Calculated properties

Q: What does r2SCAN give for CaAu8In2 (C2/m)?
A: The elastic constant (C44) is 26.9 GPa, the elastic constant (C55) is 12.2 GPa, the elastic constant (C66) is 22.0 GPa, the elastic constant (C15) is 5.6 GPa, the elastic constant (C25) is 2.6 GPa and the elastic constant (C35) is 1.4 GPa.

Task: estimate the r2SCAN+U result for TlPbUCl6 (P-31c).
Answer: site moments (U) 2.72 μB

Task: estimate the r2SCAN result for Rh3Ru3V2 (#47).
Answer: reflectance (450 nm) 75 %, reflectance (550 nm) 74 %, reflectance (633 nm) 71 % and reflectance (650 nm) 70 %

Q: What does r2SCAN+rVV10 give for C17H14N2O (#2)?
A: The field gradient Vzz (O) is -13.3 ×10²¹ V/m², the field gradient's asymmetry (O) is 0.48, the quadrupole coupling size (O) is 8.24 MHz and the highest NQR line (O) is 2.37 MHz.

Task: estimate the r2SCAN+rVV10 result for GdTe (#225).
Answer: states at the Fermi level per eV per atom of its element (Gd 5d) 0.86, states at the Fermi level per eV per atom of its element (Gd 4f) 0.22, states at the Fermi level per eV per atom of its element (Te 5s) 0.006 and states at the Fermi level per eV per atom of its element (Te 5p) 0.069

Q: What does r2SCAN give for Ca2PtCuN (P4/mmm)?
A: The sunlight absorbed by an opaque piece is 53 %, the daylight through a 10 nm film is 21 %, the width of hyperbolic range is 0.00 eV and the mean interband ε2 from 800 to 2500 nm is 12.

Q: What does r2SCAN give for Co4Ge6Ti (#121)?
A: The electrons per atom (filled shells, Ti 3d) is 2.8, the band centre from the Fermi level (filled shells, Ti 3d) is -2.17 eV, the electrons per atom (filled shells, Co 3d) is 8.0, the band centre from the Fermi level (filled shells, Co 3d) is -2.31 eV, the electrons per atom (filled shells, Ge 4s) is 1.4 and the band centre from the Fermi level (filled shells, Ge 4s) is -9.29 eV.

Q: What does r2SCAN give for CoMnNi4 (#47)?
A: The volume is 11.1 Å³ per atom.

Q: What does GW (G₀W₀@r2SCAN) give for O4TaTb (#13) (remark: 4f levels left out)?
A: The computed least direct gap is 6.73 eV, the quasiparticle weight at valence top is 0.78, the quasiparticle weight at conduction bottom is 0.82, the computed band gap with spin-orbit coupling is 6.24 eV and the computed least direct gap with spin-orbit coupling is 6.68 eV.
Experimentally, O4TaTb (C2/c) has a band gap of 4.0 eV (optical transmittance).

Task: estimate the r2SCAN result for Ca3O12Ru4Sr (#6).
Answer: volume 11.6 Å³ per atom

Task: estimate the r2SCAN+rVV10 shifted to the HSE06 gap result for F6Hg3Se2U (#12).
Answer: computed onset above band gap 0.25 eV, onset of direct absorption at 10 per μm 1.05 eV, direct absorption at 589 nm 0.96 per μm and efficiency of an ideal solar cell 0.5 μm thick by direct absorption 17.4 %

Task: estimate the r2SCAN+rVV10 result for C14H6F8Si (C2/c).
Answer: energy above hull 508 meV/atom, cohesive energy 5.18 eV/atom and density 1.84 g/cm³

Task: estimate the r2SCAN+rVV10 result for Ba6Cl3S2Sb (#12).
Answer: computed band gap 0.00 eV

Q: What does r2SCAN give for V4GePN2 (P-6m2)?
A: The nearest neighbours (V–N) is 2.00 Å, the nearest neighbours (V–P) is 2.41 Å and the nearest neighbours (V–Ge) is 2.67 Å.

Task: estimate the r2SCAN+rVV10 result for BaCuTaSe4 (P21/m).
Answer: electron mass (at 12° from a) 0.65 m_e, electron mass (along b) 1.9 m_e and electron mass (at 12° from the normal to the ab plane) 4.0 m_e

Q: What does r2SCAN give for CeGdO2S (P3m1)?
A: The formation energy is -3.39 eV per atom.

Task: estimate the r2SCAN result for CoS6Ti3 (#182).
Answer: formation energy -1.32 eV per atom

Q: What does r2SCAN+U give for F6K2NiRh (#139)?
A: The computed band gap is 1.05 eV.

Q: What does r2SCAN + SOC give for C16H12BrN (#5)?
A: The valence spin splitting is 0.00 meV and the conduction spin splitting is 0.00 meV.

Task: estimate the HSE06 result for Br8Ca2NaSc (#10).
Answer: computed least direct gap 4.39 eV, computed band gap with spin-orbit coupling 4.21 eV and computed least direct gap with spin-orbit coupling 4.24 eV

Q: What does r2SCAN give for Al3Au2Hf3Rh (#189)?
A: The electrons per atom (filled shells, Al 3p) is 2.5 and the band centre from the Fermi level (filled shells, Al 3p) is -3.29 eV.

Q: What does r2SCAN give for AlMnPt6 (#123)?
A: The states at Fermi level with spin-orbit coupling is 0.79 per eV per atom and the cohesive energy with spin-orbit coupling is 5.30 eV/atom.

Task: estimate the r2SCAN+rVV10 result for Ba3Ge2N2 (#11).
Answer: permittivity at 633 nm (ε1) 11 and permittivity at 633 nm (ε2) 6.7

Task: estimate the r2SCAN result for H7Sr3Tc (#194).
Answer: field gradient Vzz (Tc) 2.63 ×10²¹ V/m², field gradient's asymmetry (Tc) 0.00, quadrupole coupling size (Tc) 8.21 MHz and highest NQR line (Tc) 1.37 MHz

Task: estimate the r2SCAN result for Co3Mn4Ru (#47).
Answer: nearest neighbours (Mn–Co) 2.44 Å and nearest neighbours (Mn–Ru) 2.50 Å

Task: estimate the HSE06 result for Cs2CdZnF6 (Fm-3m).
Answer: computed band gap 5.75 eV

Task: estimate the r2SCAN+rVV10 result for Ca2HfSb4Y (#10).
Answer: elastic constant (C46) 19.7 GPa

Q: What does r2SCAN+U give for strontium hexaferrite (Fe12O19Sr)?
A: The hole mass (in the ab plane) is 2.0 m_e.

Task: estimate the r2SCAN result for N2ScZr2 (#71) (remark: metallic, and in good metals electrons carry most of the heat).
Answer: electronic thermal conductivity by Wiedemann Franz at 300 K 18 W/(m K), bulk over shear modulus 1.65, longitudinal sound speed 7.10 km/s, transverse sound speed 4.11 km/s, mean sound speed 4.56 km/s, Debye temperature 557 K and minimum lattice thermal conductivity 1.4 W/(m K)

Task: estimate the r2SCAN+rVV10 result for KCaPrCl6 (P-31c).
Answer: distance to the next valence band 0.00 eV

Q: What does r2SCAN+rVV10 give for I2La2Pd (#166)?
A: The states at Fermi level with spin-orbit coupling is 0.19 per eV per atom.

Q: What does r2SCAN give for F12K4Mg3Na (#229)?
A: The permittivity at 633 nm (ε1) is 1.6 and the permittivity at 633 nm (ε2) is 0.04.